Calculated properties

In the lab, Ru (P63/mmc) at ambient pressure shows a volume of 13.57 Å³/atom (diffraction). When face-centered cubic ruthenium (pressure: 4 GPa) is calculated with GFN1-xTB (tight binding), the cell volume per atom is 13.8 Å^3/atom.
When Ag2BiSb (P-6m2, #187) is calculated with SevenNet-0 (machine-learned potential), the cell volume per atom is 25.4 Å^3/atom.
We ran GGA-PBEsol on ZnGa2S2Se2 (C2, #5) and found that its cell volume per atom is 22.0 Å^3/atom.
Experimentally, unstrained CsCdCl3 (Pm-3m) has a volume of 28.12 Å³/atom (diffraction). When cubic perovskite cesium cadmium chloride (under biaxial strain of +1% in the (001) plane) is calculated with GGA-PBEsol, the cell volume per atom is 28.6 Å^3/atom.